Simulation summary

PBEsol predicts that Ti3RuRh2 (space group P4/mmm) has a volume of 14.3 Å³ per atom.
r2SCAN predicts that ZrRhPtAu (space group Pmmm) has a volume of 16.4 Å³ per atom.
PBEsol gives Ni5PdSn2 (space group I4/mmm) a volume of 13.1 Å³ per atom.
SevenNet-0 (machine-learned potential) predicts that NaRb2TlBr6 (space group R-3) has a volume of 36.6 Å³ per atom.
PBEsol gives La2AsSe (space group R-3m) a volume of 27.9 Å³ per atom.
PBEsol gives Al5N2As3 (space group Imm2) a volume of 16.8 Å³ per atom.
HSEsol gives Ba4Au2CuAgAs4 (space group Imm2) a volume of 26.1 Å³ per atom.
r2SCAN+rVV10 predicts that TaPd (space group P4/nmm) ((001) in-plane biaxial strain of -1.5%) has a volume of 16.1 Å³ per atom.
PET-OMAD-S+D3(BJ) (machine-learned potential) gives Hg2Cd2Se3Te (space group Pm) ((100) in-plane biaxial strain of +0.75%) a volume of 29.1 Å³ per atom.
r2SCAN predicts that CrB-type YCo has a volume of 20.1 Å³ per atom.
HSE06 gives Hg4BeS4Se (space group R3m) a volume of 24.1 Å³ per atom.
In experiments on CaMgC2O6 (R-3), the volume is 10.67 Å³/atom (diffraction). PBEsol gives dolomite (CaMgC2O6) a volume of 10.6 Å³ per atom.
LDA predicts that GaB2P3 (space group P3m1) ((0001) in-plane biaxial strain of +0.8%) has a volume of 14.2 Å³ per atom.
MACE-MPA-0+D3(BJ) (machine-learned potential) gives K2CuAuO4 (space group Amm2) a volume of 18.5 Å³ per atom.
r2SCAN gives LiCa2AgBr6 (space group R3) (+3% uniaxial strain along [1-100]) a volume of 29.2 Å³ per atom.
PBEsol predicts that InBiS2 (space group C2/m) (at 4 gigapascals) has a volume of 23.6 Å³ per atom.